Computed values

Task: estimate the hybrid DFT (HSE06) result for NaCl-type tin selenide.
Answer: formation energy per atom -0.40 eV per atom
Experimentally, SnSe (Pnma) has a formation enthalpy of -83.27 kJ/mol (298 K, Knudsen effusion mass spectrometry).

Q: What does DFT (r2SCAN) give for ZrSc3N3 (Cm, no. 8)?
A: The formation energy per atom is -1.83 eV per atom.

Q: What does AMSET without the carriers' screening of phonons (r²SCAN's bands fitted to HSE06's, with spin-orbit coupling) give for ZnCdSb3As (P41, no. 76) (temperature: 600, bands: hse06, carriers: electrons, doping: 19)?
A: The polar optical phonon scattering rate of electrons in the pure crystal at 600 K is 24.0 per ps and the S (AMSET, n_e = 10¹⁹ cm⁻³, T = 600 K) is -456 uV/K.

Task: estimate the DFT (r2SCAN) result for SnZn2GeP4 (I-4, no. 82).
Answer: ρ 4.36 g/cm³, decomposition energy (negative if stable) 7 meV/atom and cohesive energy 3.23 eV per atom

Task: estimate the DFT (r2SCAN) result for Ti3W2ReSi12 (C222).
Answer: compression modulus 195 GPa

Task: estimate the r²SCAN+rVV10 result for LiSc2HfO2N2 (R-3m).
Answer: minimum plasma energy over polarizations 0.52 eV, intermediate-to-maximum principal plasma frequency ratio 1, integrated solar absorptance A_sol of an optically flat surface 52 %, luminous transmittance in daylight (10 nm film) 65 %, quasi-static Q_LSPR (−ε_1/ε_2) at 633 nm 0.16 and 633 nm reflectivity 44 %

Q: What does DFT (r2SCAN) give for BiSnLa (Cmcm, no. 63)?
A: The elastic shear modulus is 33 GPa and the E-modulus is 83 GPa.

Task: estimate the DFT (r2SCAN) result for Nb2V3Si (P63/mmc).
Answer: bulk resistivity at room temperature 58.7 μΩ cm

Task: estimate the DFT (PBEsol) result for Pt2TiZr (P-1, no. 2).
Answer: ρ 12.71 g/cm³, decomposition energy (negative if stable) 42 meV/atom and density of states at the Fermi energy 0.65 per eV per atom

Q: What does DFT (r2SCAN) give for Cr9C7N2 (Amm2, no. 38)?
A: The formation energy per atom is -0.09 eV per atom.

Task: estimate the r²SCAN+rVV10 result for the (112) BiNd2Te4 surface (Imma, no. 74).
Answer: surface energy γ 0.49 J m⁻²

Task: estimate the r²SCAN+U result for Cu3WO6 (Pa-3) (temperature: 300).
Answer: four-phonon scattering fraction for heat-carrying modes at room temperature from the Boltzmann transport equation with r2SCAN+U 21.0 % and thermal-conductivity-weighted median phonon mean free path Λ_50 at room temperature (Boltzmann transport, r2SCAN with Hubbard U) 36.8 nm

Task: estimate the r²SCAN+U result for ZnCuAsO4 (R3, no. 146).
Answer: net spin moment 0.00 Bohr magnetons per atom

Q: What does r²SCAN+rVV10 give for Na2ScIn3Te6 (I4/mcm)?
A: The computed minimum direct band gap is 1.25 eV.

Task: estimate the r²SCAN+rVV10 result for the (001) DyCsSb2TeSe4 surface (Pnma, no. 62).
Answer: surface energy γ 0.28 J m⁻²

Task: estimate the DFT (PBEsol) result for CrB (Cmcm).
Answer: elastic shear modulus 236 GPa and E-modulus 568 GPa

Task: estimate the DFT (PBEsol) result for the (100) La3SrTe4 surface (Pm-3m, no. 221).
Answer: surface energy γ 0.46 J m⁻²

Task: estimate the DFT (r2SCAN) result for the (001) TiCa2O4 surface (I4/mmm, no. 139).
Answer: surface energy γ 1.08 J m⁻²

Task: estimate the DFT (r2SCAN) result for scandium aluminate (P63cm, no. 185).
Answer: ρ 3.89 g/cm³ and cohesive energy 6.80 eV per atom
Experiment gives ScAlO3 (perovskite, Pnma) a density of 4.28 g/cm³.

Task: estimate the r²SCAN+rVV10 result for the (01-12) surface of BeGaAsTe (P3m1) (remark: may be polar).
Answer: surface energy γ 0.95 J m⁻²

Q: What does DFT (r2SCAN) give for Mo4Ti3C7 (R3, no. 146)?
A: The compression modulus is 304 GPa.

Task: estimate the r²SCAN with the gap of HSE06, with independent particles result for Ta3O6N (Cm, no. 8).
Answer: film extinction coefficient at 193 nm 1.48 and Re(ñ) of the film at 193 nm 2.42

Task: estimate the r²SCAN+rVV10 result for the (110) chalcopyrite ZnGeSb2 surface.
Answer: IP 4.74 eV

Task: estimate the r²SCAN+rVV10 result for NaIrSe2 (P63/mmc).
Answer: computed band gap 0.93 eV

Task: estimate the r²SCAN+rVV10 result for Cd2AsI (P3m1, no. 156).
Answer: compression modulus 29 GPa

Q: What does hybrid DFT (HSE06) give for Ag2TaNbO6 (R3)?
A: The ε_inf is 5.31, the lowest zone-center optical phonon frequency is 68 1/cm and the frequency of the highest optical mode at the Γ point (LO–TO splitting included) is 930 1/cm.

Task: estimate the DFT (r2SCAN) result for ZnMgS2 (P-4m2, no. 115) (temperature: 300).
Answer: maximum directional lattice thermal conductivity at room temperature from the Boltzmann transport equation with r2SCAN 18.80 W/m·K, κ_L (avg., isotopically pure, 300 K, r2SCAN-BTE) 18.48 W/m·K, Γ_4ph/Γ_total of heat-carrying phonons at room temperature (r2SCAN, BTE) 9.5 %, phonon mean-free-path at a normalised accumulated thermal conductivity of 0.5 at room temperature (Peierls–Boltzmann equation, r²SCAN) 95.6 nm, κ_L along a at room temperature (BTE, r2SCAN) 18.80 W/m·K and b-axis κ_l at room temperature obtained by solving the BTE with the r²SCAN functional 18.80 W/m·K

Task: estimate the hybrid DFT (HSE06) result for indium(III) selenide (Cm, no. 8) (carriers: both).
Answer: smallest HSE06 direct gap between the top two valence bands near the band edge 0.08 eV, directional contrast between electrons and holes in HSE06 33.0 and average effective mass of the heavier carrier (HSE06) 0.81 m₀

Task: estimate the strained cells' stresses (r²SCAN+rVV10) result for HgAsP (C2221) (temperature: 600, bands: hse06, carriers: holes, doping: 19).
Answer: longitudinal elastic modulus (AMSET input) 55 GPa

Task: estimate the DFT (PBEsol) result for the (110) surface of TiW (Fd-3m).
Answer: surface energy γ 2.56 J m⁻²

Task: estimate the hybrid DFT (HSE06) result for Si2ON2 (Cmc21).
Answer: computed minimum direct band gap 6.61 eV

Task: estimate the r²SCAN+rVV10 result for LaCo4Sn3Sb9 (R3) (temperature: 300).
Answer: lattice contribution to the c-axis thermal conductivity at room temperature from Boltzmann transport theory at the r2SCAN level 4.36 W/m·K